Crystal, Symmetry, System, Theory, Remark, Result, measured
Ta2WMo2, "C2/m, monoclinic", +1.5% equibiaxial strain in (001), DFT-PBEsol, -, maximum distance from Mo to its first-shell neighbors 2.791 angstrom; perpendicular strain ε⊥ along the (001) normal -1.556 %, -
CuAu-ordered InGaSb2, P-4m2, -2.4% uniaxial strain along [100], DFT-PBEsol, -, min. optical phonon freq. at Γ (imag. as negative) 39.81 cm^-1, -
Sn3SiGe2, "Imm2, orthorhombic", +2% equibiaxial strain in (001), DFT-PBEsol, -, V/N 28.5 A^3/atom, -
Pb6SSe4Te, "P-6m2, hexagonal", -, DFT-PBE, -, min. optical phonon freq. at Γ (imag. as negative) 16.92 cm^-1, -
InP, P-6m2, -, RPBE, -, V/N 22.6 A^3/atom, InP (F-43m): volume 25.03 Å³/atom (diffraction)
wurtzite gallium(III) arsenide, -, +0.75% equibiaxial strain in (0001), RPBE, without LO-TO splitting, ω_max(Γ) 240 cm^-1, "GaAs (P63mc): highest zone-centre phonon 267 cm⁻¹ (nanostructure, Raman scattering at room temperature)"
Pb3V4O13, "R3m, rhombohedral", -, PBE+U, -, highest spin moment of any atom 0.000 μB, -
Ta3MoC4, "Pm-3m, cubic", -, DFT-PBE, -, enthalpy of formation -0.45 eV per atom, -
In2GaAlO6, "Cm, monoclinic", uniaxially strained by -0.8% along [010], PET-OMAD-S+D3(BJ) (machine-learned potential), -, "strain energy per atom 0.449 meV atom⁻¹; σ (uniaxial, tension positive) -1.593 GPa", -
Ge2As2Te5, "P-3m1, trigonal", -3% equibiaxial strain in (0001), rev-vdW-DF2, -, V/N 26.9 A^3/atom, -
ordered Ge0.75Sn0.25, "P-3m1, trigonal", -, DFT (LDA), -, V/N 25.5 A^3/atom, -
ThAl, "Cmcm, orthorhombic", -, DFT-r2SCAN, -, computed band-gap energy 0.00 eV, -
TlSe-type KInS2, I4/mcm, -, DFT-PBEsol, -, enthalpy of formation -0.95 eV per atom, -
In6GaAlN8, Pm, -, DFT (LDA), doubtful: the gap is so narrow that the bands may be crossed or inverted, computed lowest direct band-gap energy E_dir 0.022 eV, -
wurtzite aluminium phosphide, -, -, DFT (LDA), -, V/N 20.1 A^3/atom, -
Ti2AlGaO6, R3, +3% biaxial strain in the (0001) plane, DFT-PBEsol, -, length of lattice vector a 5.175 angstrom; unit-cell parameter c 13.15 angstrom; D_calc 4.712 g/cc; mean nearest-neighbour distance 1.937 angstrom; minimum first-shell distance around O 1.895 angstrom; maximum distance from O to its first-shell neighbors 2.252 angstrom, -